| Compound | Symmetry | System | Theory | Remark | Result | observed |
|---|---|---|---|---|---|---|
| wurtzite zinc sulphide | #186 | - | r2SCAN+rVV10 | - | shear modulus 35 GPa; Young's modulus 91 GPa | shear modulus = 33.3 GPa (single crystal), Young's modulus = 87.3 GPa (single crystal) |
| FeNbTe3 | P21/m | - | r²SCAN | - | bulk modulus 20 GPa | - |
| monoclinic Ca3SnV4(PO4)8 | #8 | - | HSE06 | the magnetic order is undecided | net magnetic moment 0.00 μB/atom | - |
| orthorhombic Zr3TaN2(310) | #63 | - | r²SCAN | - | work function 3.72 eV | - |
| tetragonal MgZr3N4(100) | #139 | - | r²SCAN | - | adsorption energy of H by r2SCAN -0.01 eV; adsorption energy of CH3 by r2SCAN 0.44 eV; adsorption energy of H less that of CH3 by r2SCAN -0.45 eV | - |
| tetragonal CoHf2N2 | #139 | - | r²SCAN | - | density 12.64 g/cm³; energy above competing phases -21 meV/atom; cohesive energy 6.96 eV/atom; states at Fermi level 0.18 per eV per atom | - |
| tetragonal Ti5Al11 | #119 | - | r²SCAN | - | net magnetic moment 0.00 μB/atom | - |
| orthorhombic Ba2BiFeS5 | #62 | - | r2SCAN+rVV10 | - | net magnetic moment 0.00 μB/atom | - |
| rhombohedral BiSb3Se6 | #160 | - | r²SCAN | - | net magnetic moment 0.00 μB/atom | - |
| monoclinic seleninyl fluoride (SeOF2) | #4 | - | HSE06 | - | theoretical least direct gap 5.96 eV | - |
| Zr4NbC5 | I4/mmm | - | r²SCAN | - | net magnetic moment 0.00 μB/atom | - |
| cubic La6In2O(110) | #225 | - | r²SCAN | on (110), next to La | energy of H2's fragments side by side in r2SCAN -1.72 eV | - |
| cubic RbCo4Sb12 | #204 | - | r2SCAN+rVV10 | - | formation energy -0.18 eV/atom | - |
| rhombohedral SbSiTe3(0001) | #148 | - | the study of adsorption in HSE06+D4 (starting from r2SCAN+rVV10's structures) | at this coverage | adsorption energy of H by HSE06+D4 1.20 eV | - |
| Bi11In20SbSe48 | F222 | - | HSEsol | - | theoretical band gap 1.75 eV | - |
| hR24-tungsten triboride(10-14) | #166 | - | r²SCAN | - | work function 4.92 eV | - |
| Fe3Co4Ge2 | P-3m1 | (01-13) surface | RPBE | - | adsorption energy of H by RPBE -0.566 eV; adsorption energy of CO by RPBE -1.36 eV; adsorption energy of H less that of CO by RPBE 0.79 eV | - |
| orthorhombic K2NiP2 | #63 | - | r²SCAN | - | volume 24.4 Å³/atom | volume = 24.76 Å³/atom (diffraction) |
| orthorhombic TiMoGe | #62 | elements: metals | r²SCAN | - | energy of the cheapest swap of two unlike atoms 0.61 eV | - |
| rhombohedral Zr3O2 | #167 | - | GGA-PBEsol | - | volume 14.0 Å³/atom | - |
| monoclinic Cu8In7CrSe8S8 | #5 | - | r2SCANh | - | largest atomic moment 3.14 μB; magnetisation 0.05 T | - |
| Co2Al3 | I4/mmm | - | r²SCAN | the magnetic order is undecided | largest atomic moment 0.85 μB; magnetisation 0.00 T; size of the spin polarisation at Fermi level 0.00 %; lead of parallel spins over the best other order 0.0 meV per magnetic atom | - |
| tetragonal ScZr2In | #139 | - | GGA-PBEsol | - | formation energy -0.29 eV/atom | - |
| Sc3ReSi3 | P21/c | - | r²SCAN | - | formation energy -0.79 eV/atom | - |
| orthorhombic CuAlSeS | #24 | - | r²SCAN | - | electronic permittivity by r2SCAN 6.43 | - |
| fergusonite YNbO4 | C2/c | - | r²SCAN | - | formation energy -3.46 eV/atom | - |
| tetragonal Hg2Cd2ZnSe5(001) | #119 | - | r2SCAN+rVV10 | - | surface energy 0.25 J/m2 | - |
| Sc3ZrO | P4/mmm | (100) surface | the study of a molecule's splitting in DFT (r2SCAN, on a path from the gas that only a learned potential relaxed) | on the ScZr side of (100) | barrier to splitting gaseous NH3 in r2SCAN 0.00 eV | - |
| hexagonal Sc10In3Te3(10-10) | #189 | - | r2SCAN+rVV10 | - | surface energy 1.17 J/m2 | - |
| Ti3Pd7 | C2/m | - | r²SCAN | - | formation energy -0.63 eV/atom | - |
| orthorhombic HfGe | #63 | - | r²SCAN | - | theoretical band gap 0.00 eV | HfGe (Pnma): band gap = 0 eV (metallic, no gap) |
| rhombohedral NiPtO2 | #166 | - | r²SCAN | - | largest atomic moment 1.11 μB; magnetisation 0.28 T; size of the spin polarisation at Fermi level 79 %; lead of parallel spins over the best other order 25 meV per magnetic atom | - |